When KCaZrTaO₆ (F-43m) is calculated with AM05, the electron effective mass is 0.45 m_e.

We ran PBEsol on BaTi₃O₆ (P4/mmm) and found that its density of states within about 0.2 eV of the Fermi level is 0.425 states/eV per atom, its spin polarisation near the Fermi level is 61.61 % and its largest spin moment on one atom is 1.372 μB.

We ran PBEsol on KH₂PO₃S (Cm) (+1% (100) biaxial strain) and found that its energy relative to the unstrained cell is 0.162 meV/atom and its mean in-plane stress, positive in tension is 0.389 GPa.

We ran r2SCAN on Cs3MgBr5 (I4/mcm) and found that its density is 3.750 g/cm³, its mean distance to the nearest neighbour is 3.013 Å, its lattice constant a is 9.654 Å, its lattice constant c is 15.63 Å and its mean distance from the Mg site to its 4 nearest neighbours is 2.480 Å.

We ran LDA on a sheet of Zr2SnPtSe8 (+1.6% uniaxial strain along a shortest lattice vector) and found that its lattice constant a is 7.411 Å, its lattice constant b is 12.82 Å, its mean distance to the nearest neighbour is 2.560 Å, its height between the outermost atoms is 3.205 Å, its shortest distance from Pt to its first shell of neighbours is 2.502 Å and its longest distance from Pt to its first shell of neighbours is 2.544 Å.

We ran PBEsol on NiBi₂SnO₆ (R3) and found that its electron effective mass is 1.12 m_e.

We ran PBEsol on SnGe (Pmna) and found that its calculated band gap is 0.00 eV.

We ran PET-OMat-S (machine-learned potential) on PbSnPCl (R3m) and found that its formation energy is -0.47 eV/atom.

When Li2Ca (Fd-3m) is calculated with r2SCAN, the calculated band gap is 0.00 eV.

When ZnHgSSe (P3m1) (at 0.5 GPa) is calculated with Stillinger-Weber (force field), the volume is 23.8 Å³/atom.

When PbGeO2 (Cm) (at 2 GPa) is calculated with HSE06@PBE, the calculated smallest direct gap is 2.234 eV.

When AlBAs2 (P-6m2) is calculated with r2SCAN+rVV10, the calculated smallest direct gap is 1.009 eV.

We ran PBEsol on Ti₆CN₅ (P-3m1) (remark: doubtful: it includes the strain energy of another functional's geometry) and found that its formation energy is -1.75 eV/atom.

We ran r2SCAN on Ir₂Ni₆TiSi₃ (Pm) and found that its volume is 11.8 Å³/atom.

When Ca3Ga2O5Cl2 (I4/mmm) is calculated with LDA, the electron effective mass is 0.55 m_e.

When zinc telluride (ZnTe) (F-43m) is calculated with GW (G₀W₀@PBE), the calculated smallest direct gap is 2.236 eV. Experiment gives ZnTe (F-43m) a band gap of 2.26 eV (cubic, 300 K).

When zinc silicon nitride (ZnSiN₂) (R-3m) (shear strain of +3.6% between the [0001] and [11-20] directions) is calculated with PBEsol, the calculated band gap is 1.87 eV.

When hexagonal BaVSe3 (P63/mmc) (+3% biaxial strain in the (0001) plane) is calculated with MACE-MPA-0 (machine-learned potential), the energy relative to the unstrained cell is 10.11 meV/atom and the mean in-plane stress, positive in tension is 2.067 GPa.

We ran PET-OMat-S (machine-learned potential) on one-dimensional long-period superstructure PdCu₃ (P4/mmm) (at 4.5 GPa) and found that its volume is 12.4 Å³/atom. Measurements on PdCu3 (P4mm) at ambient pressure find a volume of 12.61 Å³/atom (diffraction).

When Li₂PbGeSe₄ (I-4) is calculated with SevenNet-0+D3(BJ) (machine-learned potential), the formation energy is -0.68 eV/atom.

We ran HSE06 on BeHfSi (P63/mmc) and found that its calculated band gap is 0.00 eV.

We ran PBE+D3(BJ) on Mo₄Se₅Te₃ (P3m1) (remark: doubtful: the gap is so narrow that the bands may be inverted) and found that its hole mass (harmonic mean over directions) is 1.269 m_e.

We ran PBE+D3(BJ) on Al₄Se₃S (P3m1) (remark: doubtful) and found that its lattice constant c is 16.13 Å.

When CaLaAlO₄ (I4mm) is calculated with PBEsol, the density is 5.365 g/cm³, the mean distance to the nearest neighbour is 2.042 Å, the lattice constant a is 3.701 Å, the lattice constant c is 12.20 Å and the mean distance from the Ca site to its 9 nearest neighbours is 2.554 Å.

When antimony selenide (Sb₂Se₃) (Pnma) (+1% (100) biaxial strain) is calculated with PET-OMAD-S+D3(BJ) (machine-learned potential), the energy relative to the unstrained cell is 1.405 meV/atom and the mean in-plane stress, positive in tension is 0.895 GPa.

We ran SevenNet-l3i5 (machine-learned potential) on Ga₂InAl₂N₅ (R3m) and found that its volume is 9.9 Å³/atom.

We ran LDA on Pt8Ge3Si5 (Pm) (+3% shear strain between [010] and [100]) and found that its calculated band gap is 0.00 eV.

When Cs₂YAgCl₆ (Fm-3m) (+1% (001) biaxial strain) is calculated with PET-OMAD-S (machine-learned potential), the energy relative to the unstrained cell is 0.772 meV/atom and the mean in-plane stress, positive in tension is 0.404 GPa.

When TiGe (I-4m2) is calculated with PBEsol, the density is 6.045 g/cm³, the mean distance to the nearest neighbour is 2.537 Å, the lattice constant a is 4.881 Å, the lattice constant c is 2.779 Å and the mean distance from the Ti site to its 6 nearest neighbours is 2.618 Å. When TiGe (orthorhombic, Pmm2) is measured, the density is 5.86 g/cm³.

We ran PBE on W₃MoO₁₂ (P4mm) (remark: doubtful) and found that its hole mass (harmonic mean over directions) is 1.653 m_e.

When trichromium silicide (Cr₃Si) (Fm-3m) is calculated with PBEsol, the density of states within about 0.2 eV of the Fermi level is 0.859 states/eV per atom, the mean Fermi velocity is 2.972 10⁵ m/s, the spin polarisation near the Fermi level is -1.88 %, the shear modulus (Hill average) is 93.44 GPa, the Young's modulus (Hill average) is 247.3 GPa and the elastic constant C11 is 301.9 GPa. In the lab, Cr3Si (Pm-3n) shows a shear modulus of 137 GPa and a Young's modulus of 351 GPa.

When NbW₃C₂N₂ (Pmm2) (-2% (001) biaxial strain) is calculated with r2SCAN, the volume is 10.2 Å³/atom.